Computed values

Within HSE06, Na3Cr2PaSe6 in C2/m is found to have a calculated E_g^dir of 0.67 eV. In the lab, SnSeS (alloy, P-3m1) shows a band gap of 1.59 eV (nanostructure, diffuse reflectance). SnSeS in P63mc was studied in HSE06, where its calculated E_g^dir equals 1.80 eV, its calculated band gap with SOC equals 1.32 eV and its calculated smallest same-k valence-to-conduction gap with SOC equals 1.78 eV. Li₃Ce₃PaSe₈ in R-3m was studied in HSE06, where its calculated E_g^dir equals 1.61 eV. Within HSE06, Nd₂MoTe₄O₁₄ in P-1 (remark: 4f levels left out) is found to have a calculated E_g^dir of 4.69 eV, a calculated band gap with SOC of 4.40 eV and a calculated smallest same-k valence-to-conduction gap with SOC of 4.67 eV. Within r2SCAN+U, Ca₂CrNbO₆ in Fm-3m is found to have a calculated E_g^dir of 2.32 eV. Ag7PSe6 in P213 was studied in HSE06, where its calculated E_g^dir equals 1.36 eV and its calculated band gap with SOC equals 1.31 eV. Within HSE06, CoUI₆ in P-1 is found to have a calculated E_g^dir of 2.50 eV. Sn₂OF₂ in C2/m was studied in r2SCAN+rVV10, where its calculated E_g^dir equals 2.76 eV and its calculated band gap with SOC equals 2.61 eV. Within GW (G0W0 from r2SCAN), AuGeP in C2 is found to have a calculated E_g^dir of 1.07 eV, a quasiparticle weight at the valence band maximum of 0.78, a CBM quasiparticle weight Z of 0.79, a calculated band gap with SOC of 0.57 eV and a calculated smallest same-k valence-to-conduction gap with SOC of 0.97 eV. Ca₄As₂Se in Fd-3m was studied in HSE06, where its calculated E_g^dir equals 1.72 eV and its calculated band gap with SOC equals 1.67 eV. Within r2SCAN+rVV10, Rb₂CeYS₄ in P2/m is found to have a calculated E_g^dir of 0.69 eV. Within HSE06, C₁₃H₁₆O₄ in P-1 is found to have a calculated E_g^dir of 3.73 eV and a calculated band gap with SOC of 3.71 eV. CsCuRuF₆ in C2/c was studied in HSE06, where its calculated E_g^dir equals 2.38 eV. Within HSE06, Ra₃Fe₂O₈ in R-3m is found to have a calculated E_g^dir of 1.85 eV and a calculated band gap with SOC of 1.64 eV. Within HSE06, C₇H₆N₄S in P-1 is found to have a calculated E_g^dir of 2.88 eV and a calculated band gap with SOC of 2.85 eV. Within HSE06, Na2Sc2PaS6 in C2/m is found to have a calculated E_g^dir of 1.62 eV.